Simulation summary

Formula  Symmetry  Case  observed  Theory  Remark  Result
Pd<sub>6</sub>Ge<sub>2</sub>Si  P-6  under +0.75% shear between [0001] and [11-20]  -  PET-OMAD-S (machine-learned potential)  -  strain-induced change in total energy 0.181 meV per atom; shear stress τ 0.545 GPa
Gd2CF2  P-3m1  -  -  SevenNet-l3i5 (machine-learned potential)  -  atomic volume 15.8 A^3/atom
Pb<sub>3</sub>S<sub>2</sub>Se  I4/mmm  -  -  GGA-PBEsol  -  c<sub>33</sub> 143.8 GPa; c<sub>44</sub> 18.44 GPa; ν<sub>VRH</sub> 0.267; polycrystalline longitudinal sound velocity 3.539 km s⁻¹; transverse elastic wave velocity in the polycrystal 1.994 km s⁻¹; Debye temperature derived from elastic moduli 221.2 K
CaBeCoGe<sub>2</sub>  P4/nmm  -  -  GGA-PBE  -  largest single-site spin moment (m<sub>max</sub>) 0.000 Bohr magnetons
GeHfO<sub>4</sub>  Cmmm  -  GeHfO4 (I41/a): volume = 10.34 Å³/atom (diffraction)  GGA-PBE  -  atomic volume 11.4 A^3/atom
Sc3GaN4  R-3m  +2.25% uniaxial strain along [11-20], other dimensions held  -  GGA-PBEsol  doubtful: the gap is so narrow that the bands may be inverted  hole conductivity effective mass (directional harmonic mean) 0.565 mₑ
KYPt<sub>2</sub>As<sub>2</sub>  Pmm2  -  -  PET-MAD-S 1.6 (machine-learned potential)  without LO-TO splitting  ω<sub>max</sub>(Γ) 243 cm-1
ordered Hf<sub>0.5</sub>Zr<sub>0.5</sub>S<sub>2</sub>  P-3m1  -1.6% (0001) biaxial strain  -  DFT-LDA  -  strain-induced change in total energy 6.178 meV per atom; mean in-plane stress (negative in compression) -2.935 GPa
In8Te2Se3S3  Cm  -  -  HSE06@PBE  -  theoretical minimum direct band gap 1.001 eV
ordered Ge<sub>0.5</sub>Si<sub>0.5</sub>O<sub>2</sub>  P321  -  -  r²SCAN  -  theoretical band gap 4.57 eV
ordered inverse spinel Mg<sub>2</sub>TiO<sub>4</sub>  -  (001) in-plane biaxial strain of -4.5%, no out-of-plane cell relaxation  -  AM05  -  hole conductivity effective mass (directional harmonic mean) 1.786 mₑ; strain-induced change in total energy 52.21 meV per atom; mean in-plane stress (negative in compression) -18.44 GPa
CaPbSn<sub>2</sub>O<sub>6</sub>  P4/mmm  under an applied pressure of 10 GPa  -  PET-OMat-S (machine-learned potential)  -  atomic volume 13.0 A^3/atom
ordered In<sub>0.6</sub>Ga<sub>0.2</sub>Al<sub>0.2</sub>N  R3m  -  -  mBJ  -  theoretical band gap 1.22 eV
Pb<sub>2</sub>HfSnO<sub>6</sub>  P4/mmm  -  -  GGA-PBEsol  -  m<sub>e</sub>* 0.28 mₑ
AuCu<sub>2</sub>AsS<sub>4</sub>  P-42m  -  -  WC  without LO-TO splitting  ω<sub>max</sub>(Γ) 322 cm-1
Th<sub>2</sub>Pd  I4/mcm  -  a = 7.313, c = 5.942 Å (diffraction)  r²SCAN  -  calculated density 11.86 g/cc; mean nearest-neighbour (NN) spacing 3.073 Å; a-axis lattice constant 7.328 Å; unit cell dimension c 5.951 Å; mean bond length between the Pd site and its 10 nearest neighbours 3.093 Å
Al<sub>2</sub>Cu  C2/m  +1% (001) biaxial strain  -  r²SCAN  -  maximum first-shell bond length around aluminum 2.875 Å; relative change in the (001) interplanar spacing -0.910 %
ScCu<sub>2</sub>InO<sub>4</sub>  P2/m  -  -  vdW-DF-C09  -  formation enthalpy -1.87 eV/atom
VMoSi4  F222  -  -  rev-vdW-DF2  doubtful: it includes the strain energy of another functional's geometry  formation enthalpy -0.37 eV/atom
2H-AuAlO<sub>2</sub>  -  -  -  GGA-PBEsol  -  ε<sub>s</sub> 13.0
ordered PbS<sub>0.5</sub>Se<sub>0.25</sub>Te<sub>0.25</sub>  Pm  +0.75% (100) biaxial strain  -  LDA (VWN)  doubtful: the gap is so narrow that the bands may be inverted  m<sub>e</sub>* 0.26 mₑ
ordered Y<sub>3</sub>Ta<sub>0.5</sub>Nb<sub>0.5</sub>O<sub>7</sub>  C2/m  -  -  r²SCAN  doubtful  m<sub>e</sub>* 2.59 mₑ
CuVOSe  Pmm2  -  -  GGA-PBEsol  -  near-Fermi-level density of states (DOS, window half-width ≈ 0.2 eV) 0.577 states/eV per atom; mean Fermi speed 2.887 10⁵ m/s; spin polarization around the Fermi energy 61.54 %; largest single-site spin moment (m<sub>max</sub>) 1.656 Bohr magnetons
MgZn3O4  P3m1  +1.6% biaxial strain in the (0001) plane, other dimensions held  -  r²SCAN  -  m<sub>e</sub>* 0.24 mₑ
KBaTiNbO6  F-43m  -  -  mBJ  doubtful  hole conductivity effective mass (directional harmonic mean) 1.618 mₑ
IrNiGeSi  Pmc2<sub>1</sub>  uniaxial [001] strain of +1.2%  -  r²SCAN  -  atomic volume 13.8 A^3/atom
MoReSe<sub>4</sub>  P-6m2  -  -  rev-vdW-DF2  -  near-Fermi-level density of states (DOS, window half-width ≈ 0.2 eV) 0.616 states/eV per atom
HfMo<sub>3</sub>S<sub>8</sub>  P-6m2  -  -  PBE+D3(BJ)  -  calculated density 5.502 g/cc; mean nearest-neighbour (NN) spacing 2.435 Å; a-axis lattice constant 3.235 Å; unit cell dimension c 24.07 Å; mean bond length between the Hf site and its 6 nearest neighbours 2.486 Å
CrTeO₆  P4mm, tetragonal  -  -  WC  -  theoretical band gap 0.00 eV
HfCl<sub>3</sub>  P-31m  -  -  rSCAN  -  DOS at the Fermi level 0.743 states/eV per atom
Sr<sub>2</sub>ScBiO<sub>6</sub>  C2/c  -  -  vdW-DF-cx  doubtful: it includes the strain energy of another functional's geometry  formation enthalpy -2.66 eV/atom
ZrCo<sub>3</sub>P<sub>2</sub>  P6/mmm  -  -  GGA-PBE  -  near-Fermi-level density of states (DOS, window half-width ≈ 0.2 eV) 0.877 states/eV per atom; spin polarization around the Fermi energy 30.87 %; largest single-site spin moment (m<sub>max</sub>) 0.302 Bohr magnetons